Simulation summary

VFeCoGe (F4̄3m) by DFT (LDA) → D(E) averaged from about 0.2 eV below to about 0.2 eV above E_F 0.643 states/eV per atom, mean magnitude of the group velocity on the Fermi surface 1.762 10⁵ m/s, spin polarization near the Fermi level 73.43 %, max. atomic spin moment m_s 0.976 μB
VAuAl (P63/mmc) by r²SCAN-L (remark: not the ground state) → V/N 16.0 Å³/atom
Co₅Pd (P3̄m1), at p = 5 GPa by PBEsol+DMFT → highest long-lived on-site d-electron moment in the paramagnetic (PM) phase 1.054 μB, max. instantaneous d moment 1.707 μB, quasiparticle mass renormalization 2.484
MgBeZnSe₃ (P3m1), +2.4% shear deformation between [11̄00] and [0001] by LDA+U → calculated band gap 1.98 eV
4H-Ag (P6₃/mmc), uniaxial [112̄0] strain of -2.4% by MACE-MPA-0 (machine-learned potential) → V/N 17.9 Å³/atom; vs measured: unstrained Ag (P63/mmc): volume 18.04 Å³/atom (diffraction)
YCu₂Si₂ (I4/mmm) by BEEF-vdW → formation energy per atom -0.57 eV per atom
LiScPtSn (F4̄3m) by DFT-PBEsol → CBM effective mass 1.66 m₀
TaNi2Al (Fm-3m) by DFT-PBEsol → softest optical mode frequency at q = 0 (negative if unstable) 126.2 cm⁻¹
MnFe₂Al₃ (P4/mmm) by DFT-HSE06 (remark: doubtful: it relaxed to a cell whose proportions differ from the given one's by over 8%) → magnetization M 1.35 μB per atom
PtBr₂ClI (C2/m) by rVV10 → average distance from Cl to the nearest atom 2.486 Å, average distance from Br to the nearest atom 2.539 Å
Mg₂SeTe (R3̄m) by B3PW91 → calculated band gap 1.63 eV
Li₃Ti₃Ir₃SnSi₂ (Imm2) by DFT-HSE06 → longest center-to-vertex distance in the Si coordination polyhedron 2.602 Å
In₃AlSb₂As₂ (Pmm2) by DFT-HSE06 → V/N 30.1 Å³/atom
Ga₂AlB₃N₂Sb₄ (Cm) by PBEsol+D3(BJ) (remark: doubtful: it includes the strain energy of another functional's geometry) → formation energy per atom 0.11 eV per atom
In2Al2P3As (R3m) by HISS → V/N 23.3 Å³/atom
Mo3WO12 (Cm), +1.2% biaxial strain in the (001) plane by vdW-DF3-opt2 → calculated band gap 1.49 eV
HfPt2Ga (P63/mmc), +1.5% biaxial strain in the (11-20) plane by DFT-PBEsol → V/N 17.0 Å³/atom
Hf₂VS₂Se₄ (P3m1) by rVV10 → D(E) averaged from about 0.2 eV below to about 0.2 eV above E_F 0.341 states/eV per atom, spin polarization near the Fermi level 79.50 %, max. atomic spin moment m_s 1.256 μB
TiRuAl₂ (F4̄3m) by DFT (LDA) (remark: doubtful: it includes the strain energy of another functional's geometry) → formation energy per atom -0.60 eV per atom
GaAlNSb (P3m1) by DFT-HSE06 → formation energy per atom -0.34 eV per atom
fluorite-type PtSn₂ by PET-OMAD-S (machine-learned potential) → softest optical mode frequency at q = 0 (negative if unstable) 128.3 cm⁻¹
LaPt₂Zn₃ (P6/mmm) by r²SCAN+D3(BJ) → formation energy per atom -0.76 eV per atom
TiCo2Pt (P4/mmm), -2.25% biaxial strain in the (001) plane by WC → D(E) averaged from about 0.2 eV below to about 0.2 eV above E_F 0.850 states/eV per atom, mean magnitude of the group velocity on the Fermi surface 2.441 10⁵ m/s, spin polarization near the Fermi level -73.28 %, max. atomic spin moment m_s 1.114 μB
BaRh₃B₂ (P6/mmm), under biaxial strain of -1% in the (0001) plane by DFT-PBEsol → softest optical mode frequency at q = 0 (negative if unstable) 87.42 cm⁻¹
VRuCoSi₃ (R3m), under biaxial strain of +1% in the (0001) plane by DFT-PBEsol → softest optical mode frequency at q = 0 (negative if unstable) 142.4 cm⁻¹
Zr₈Pt₂AgAu (I4/mmm), under biaxial strain of -2.4% in the (100) plane by DFT-r2SCAN → c 21.68 Å, mass density 9.776 g/cm^3, average nearest-neighbor distance 2.873 Å, minimum first-shell coordination distance d_min of Au 2.922 Å, longest center-to-vertex distance in the Au coordination polyhedron 3.343 Å, lattice strain perpendicular to the (100) planes 2.703 %
ZrPtGe (F-43m) by MACE-MPA-0 (machine-learned potential) → incompressibility 164 GPa
1T-VTe₂ by r²SCAN+D3(BJ) → V/N 25.6 Å³/atom; vs measured: VTe2 (C2/m): volume 24.47 Å³/atom (diffraction)
Ti₃MoIn₂ (P4/mmm) by PET-MAD-S 1.6 (machine-learned potential) → softest optical mode frequency at q = 0 (negative if unstable) 72.56 cm⁻¹
Hg₅S₂Se₃ (R3m) by Stillinger-Weber (force field) → V/N 26.9 Å³/atom
AgPbSeI (R3m) by DFT-r2SCAN (remark: without LO-TO splitting) → highest Γ-point phonon frequency 136 cm⁻¹
L-Mg₂NF, at p = 10 GPa by OFR2 → V/N 10.0 Å³/atom; vs measured: Mg2NF (I41/amd) at ambient pressure: volume 11.00 Å³/atom (diffraction)